Task: estimate the r²SCAN result for BaWS4 [I41/amd].
Answer: hole mass (harmonic mean over directions) 2.403 m_e

Task: estimate the HSE12 result for hcp nickel (+1.5% shear deformation between [1$\bar{1}$00] and [11$\bar{2}$0]).
Answer: magnetic moment 0.98 μB/atom
As measured, unstrained Ni (Fm-3m) has a saturation moment per atom of 0.6 μB (bulk).

Q: What does r²SCAN give for θ-alumina?
A: The volume is 9.4 Å³/atom.
Experimentally, Al2O3 (C2/m) has a volume of 9.37 Å³/atom (diffraction).

Q: What does PBEsol give for iron(III) niobate (FeNbO$_4$) [Cmmm] (remark: not the ground state)?
A: The bulk modulus is 190 GPa.

Q: What does WC give for the vanadium ruthenium silicide VRu$_2$Si [Fm$\bar{3}$m] (remark: not the ground state)?
A: The magnetic moment is 0.22 μB/atom.

Task: estimate the HSE03 result for the iron gallium silicide Fe$_3$GaSi$_2$ [P6/mmm] (biaxially strained by +1.6% in the (0001) plane, cell otherwise fixed).
Answer: calculated band gap 0.00 eV

Q: What does PBEsol0+SOC give for ordered Mg$_{0.5}$Cd$_{0.5}$S$_{0.25}$Te$_{0.75}$ [Pmm2]?
A: The lowest optical phonon at the zone centre (negative if imaginary) is 37.18 cm⁻¹.

Task: estimate the r²SCAN result for Sr$_2$N$_2$H [C2/c].
Answer: mean distance from the Sr site to its 8 nearest neighbours 2.742 Å